Simulation summary

Task: estimate the GW (G0W0 from LDA) result for h-BN in P63/mmc (at 3 GPa).
Answer: calculated band gap 4.5 eV
Experimentally, BN (hexagonal, P63/mmc) at ambient pressure has a band gap of 6.4 eV (approximate).

Task: estimate the GGA-PBE result for ordered Sn<sub>0.5</sub>Ge<sub>0.5</sub>S<sub>2</sub> in Cmmm.
Answer: density of states within about 0.2 eV of the Fermi level 0.154 states/eV per atom

Q: What does GGA-PBE give for ordered Sc<sub>0.5</sub>Al<sub>0.5</sub>N in R-3m (+1% biaxial strain in the (11-20) plane)?
A: The hole mass (harmonic mean over directions) is 0.475 m_e, the energy relative to the unstrained cell is 2.971 meV/atom and the mean in-plane stress, positive in tension is 4.898 GPa.

Task: estimate the GGA-PBEsol result for Nb<sub>2</sub>ZrCN<sub>2</sub> in I4/mmm (on the lattice of Hf2ZrCN2).
Answer: mean distance to the nearest neighbour 2.225 Å and mean distance from the Nb site to its 6 nearest neighbours 2.272 Å

Q: What does AM05 give for Zr<sub>10</sub>AlPb<sub>6</sub>Sn in P-31m?
A: The calculated band gap is 0.0 eV.

Task: estimate the PET-MAD-S 1.6+D3(BJ) (machine-learned potential) result for ordered GaP<sub>0.5</sub>As<sub>0.5</sub> in P3m1.
Answer: volume 21 Å³ per atom

Task: estimate the DFT-LDA result for Hf<sub>2</sub>TiCN<sub>2</sub> in Imm2.
Answer: density of states within about 0.2 eV of the Fermi level 0.321 states/eV per atom

Q: What does GGA-PBE give for TaC in P-62m?
A: The density of states within about 0.2 eV of the Fermi level is 0.639 states/eV per atom, the Drude plasma energy (mean over directions) is 3.052 eV, the Drude plasma energy (in the basal plane) is 2.985 eV, the Drude plasma energy (along c) is 3.182 eV, the resistivity times mean free path, ρλ (mean over directions) is 13.49 10⁻¹⁶ Ω m² and the resistivity times mean free path, ρλ (in the basal plane) is 14.62 10⁻¹⁶ Ω m².
In experiments on TaC (Fm-3m), the plasma energy is 7.9 eV (fit to optical phase data).

Q: What does RPBE give for an ultrathin sheet of CrSnTe<sub>3</sub>?
A: The ionization potential is 4.7 eV.

Task: estimate the GGA-PBE result for LiNa<sub>2</sub>SbI<sub>6</sub> in P4/m.
Answer: lowest optical phonon at the zone centre (negative if imaginary) -70.37 cm⁻¹

Q: What does GGA-PBE give for Cu in Fm-3m?
A: The bulk modulus is 152 GPa.
Measurements on it find a bulk modulus of 133 GPa (typical textbook value).

Task: estimate the GGA-PBEsol result for Pd<sub>8</sub>Pb<sub>3</sub>Si in P-6m2 (at 12 GPa).
Answer: density of states within about 0.4 eV of the Fermi level 0.413 states/eV per atom

Q: What does GGA-PBEsol give for SnGe<sub>3</sub>Si<sub>2</sub>N<sub>8</sub> in Pm (+0.8% uniaxial strain along [010]) (remark: doubtful)?
A: The hole mass (harmonic mean over directions) is 1.943 m_e.

Q: What does EAM (force field) give for AgAu3 in Pm-3m (on the lattice of CuAu3)?
A: The shear modulus (Hill average) is 50.23 GPa, the Young's modulus (Hill average) is 139.9 GPa, the elastic constant C11 is 252.8 GPa, the elastic constant C12 is 198.1 GPa, the elastic constant C44 is 75.46 GPa and the Poisson's ratio (Hill average) is 0.392.

Q: What does GGA-PBE give for ZrTa2C3 in Immm?
A: The volume is 12 Å³ per atom.

Task: estimate the GW (G0W0 from PBE) result for ordered Ga<sub>1.5</sub>Al<sub>0.5</sub>O<sub>3</sub> in R3 (+1.5% uniaxial strain along [0001]).
Answer: calculated smallest direct gap 5.413 eV
As measured, Ga1.5Al0.5O3 (alloy, monoclinic beta, C2/m) has a band gap of 5.15 eV (film, XPS energy loss onset).

Q: What does PBE+D3(BJ) give for ordered SnS<sub>1.75</sub>Se<sub>0.25</sub> in P3m1 (+1.5% uniaxial strain along [0001])?
A: The mean transverse strain is -0.110 %.

Task: estimate the WC result for ThSb<sub>2</sub> in P4/nmm (+1.5% biaxial strain in the (110) plane).
Answer: density of states within about 0.2 eV of the Fermi level 0.397 states/eV per atom

Q: What does HSE give for ZnSiO<sub>3</sub> ilmenite (at 4.5 GPa)?
A: The calculated band gap is 6.1 eV.

Q: What does GGA-PBEsol give for Nb<sub>2</sub>CSi in Pmc2<sub>1</sub>?
A: The formation energy is -0.3 eV per atom.

Task: estimate the GGA-PBEsol result for MnSiN<sub>2</sub> in Cm (-1.5% uniaxial strain along [001]).
Answer: largest spin moment on one atom 1.872 μB, energy relative to the unstrained cell 3.288 meV/atom and uniaxial stress, positive in tension -7.335 GPa

Task: estimate the EAM (force field) result for Fe3CoPdCu in Amm2.
Answer: lowest optical phonon at the zone centre (negative if imaginary) 134.4 cm⁻¹

Q: What does GGA-PBE give for Sc3In2N5 in I4/mmm (+0.5% biaxial strain in the (001) plane)?
A: The volume is 12 Å³ per atom.

Q: What does GGA-PBE give for AlWMo<sub>2</sub> in P2/m (-0.8% biaxial strain in the (100) plane)?
A: The density of states within about 0.2 eV of the Fermi level is 0.700 states/eV per atom and the mean Fermi velocity is 4.076 10⁵ m/s.

Task: estimate the PET-MAD-S 1.6 (machine-learned potential) result for Cu<sub>2</sub>O in Pn-3m (remark: without LO-TO splitting).
Answer: highest zone-center phonon frequency 661 cm⁻¹
As measured, it has a highest zone-centre phonon of 605 cm⁻¹ (cuprite, single crystal, infrared reflectance with Kramers-Kronig transformation).

Task: estimate the HSEsol result for ordered Sc<sub>0.75</sub>In<sub>0.25</sub>N in I4/mmm.
Answer: calculated smallest direct gap 1.742 eV

Q: What does DFT-LDA give for HgSiF6 in P4/mmm?
A: The volume is 17 Å³ per atom.

Task: estimate the WC result for EuPdPtAs<sub>2</sub> in P4/nmm.
Answer: largest spin moment on one atom 6.666 μB

Task: estimate the PBE+U result for TlMnSnF<sub>7</sub> in Cmcm.
Answer: volume 16 Å³ per atom

Task: estimate the r²SCAN result for ScMn2AlAs in I4mm (on the lattice of GdMn2AlAs).
Answer: net magnetic moment 1.1 μB per atom

Task: estimate the DFT-LDA result for MnS in Cmc2<sub>1</sub>.
Answer: volume 18 Å³ per atom
In experiments on MnS (F-43m), the volume is 21.95 Å³/atom (diffraction).

Q: What does r²SCAN give for CuPt-ordered In<sub>0.5</sub>Ga<sub>0.5</sub>Sb?
A: The energy relative to the C222 structure is -231.3 meV/atom.